Compound & Symmetry & System & Theory & Remark & Calculated E$_g$ [eV] & experiment \\
\hline
WVO4 & P-421m & - & HISS & - & 0.00 & - \\
orthorhombic Zr$_3$GeO & Cmcm & (100) surface, thickness t = 3.5 Å & HSE06 hybrid DFT & - & 0.00 & - \\
orthorhombic TaTi & Cmmm & - & optPBE-vdW & - & 0.00 & - \\
monoclinic AlGa$_2$InO$_6$ & C2/c & (001) surface, thickness t = 5.2 Å & HISS & - & 4.36 & - \\
rhombohedral Ir$_4$Fe$_3$InO$_{14}$ & R-3m & - & PBEsol+DMFT & not the ground state & 0.00 & - \\
monoclinic MoW$_2$S$_6$ & Cm & two-dimensional crystal, 1 monolayer & rev-vdW-DF2 & - & 1.75 & - \\
hexagonal Al$_3$IrTa$_2$ & P6$_3$/mmc & (10-10) surface, thickness t = 4.4 Å & HSE06 hybrid DFT & - & 0.00 & - \\
trigonal Al$_3$GaP$_2$As$_2$ & P3m1 & (11-20) surface, thickness t = 7.9 Å & HISS & - & 2.67 & - \\
orthorhombic PdKH & Cmcm & (100) surface, thickness t = 10.9 Å & vdW-DF2 & - & 0.54 & - \\
tetragonal W$_2$SrBaO$_8$ & I-4m2 & (100) surface, thickness t = 11.8 Å & r²SCAN+rVV10 & - & 4.96 & - \\
tetragonal Rh$_2$BaGe$_2$ & I4/mmm & - & r²SCAN+SOC & - & 0.00 & - \\
monoclinic Bi$_2$ScAg$_2$Li & C2/m & - & HSE06 hybrid DFT & - & 0.00 & - \\
Al$_5$Cu$_2$Ni$_2$Ru & - & slab model of the (110) surface, thickness ≈ 8 Å, indices referred to the ordered cell & HSE06 hybrid DFT & - & 0.00 & - \\
α-MgLiN & F-43m & - & WC & - & 2.41 & MgLiN (alloy, Fm-3m): band gap = 3.2 eV (photoacoustic spectroscopy) \\
monoclinic LaRb$_2$CsF$_6$ & C2/m & (010) surface, thickness t = 14.0 Å & HSE06 hybrid DFT & - & 6.91 & - \\
MnCr2TeO8 & Cmmm & (010) surface, 9.6 Å film & HSE06 hybrid DFT & not the ground state; doubtful & 0.63 & - \\
hexagonal AgIn$_7$ & P-6m2 & - & HSE06 hybrid DFT & - & 0.00 & - \\
orthorhombic PdLa$_2$Ca & Pnma & - & r2SCAN meta-GGA & - & 0.00 & - \\
MgCd4S5 & I-4m2 & (100) surface, 8.2 Å film & N12-SX & - & 2.97 & - \\
hexagonal BN & P-6m2 & - & DFT-LDA & - & 4.18 & optical gap = 6.04 eV (deep-UV cryogenic micro-photoluminescence of the exciton) \\
Sc2SiTe & R-3m & (10-10) surface, 5.7 Å film & HSE06 hybrid DFT & - & 0.00 & - \\
monoclinic Au$_2$NaK$_2$CsAs$_2$ & Pm & - & AM05 & - & 0.58 & - \\
tetragonal In$_2$SbBi & I-42d & - & DFT (PBEsol) & - & 0.00 & - \\
HgTeSe2 & C2/m & sheet, 1 layer & TPSS & - & 1.65 & - \\
Ni$_2$Co$_6$Fe & - & slab model of the (001) surface, ~10 Å thick, indexed on the ordered crystal's axes, outermost Co replaced by Pd & HSE06 hybrid DFT & - & 0.00 & - \\
rhombohedral InSbTe$_2$ & R3m & - & r2SCAN meta-GGA & - & 0.15 & - \\
monoclinic GeSi$_2$O$_6$ & C2/c & - & DFT (PBEsol) & - & 4.58 & - \\
Sr2GeS4 & Fddd & - & HSE06 hybrid DFT & - & 3.36 & - \\
La2YNi & Pnma & - & HISS & - & 0.00 & - \\
rhombohedral B$_5$SbAs$_4$ & R3m & - & vdW-DF-C09 & - & 0.80 & - \\
orthorhombic Au$_3$RuLa$_4$ & Pmm2 & - & r²SCAN+SOC & - & 0.00 & - \\
monoclinic GaPt$_3$Fe & C2/c & (001) surface, thickness t = 8.7 Å & PBEsol+DMFT & - & 0.00 & - \\